At the DFT-PBEsol level, MgZn3S4 [Pm] (-1.2% uniaxial strain along [010]) shows a calculated band gap of 2.26 eV. Experiment gives Zn0.75Mg0.25S (alloy, P63mc) a band gap of 3.95 eV (film, 300 K, optical transmission).

According to DFT-r2SCAN, Pt<sub>2</sub>CaP<sub>2</sub> [I4/mmm] has a calculated band gap of 0.00 eV.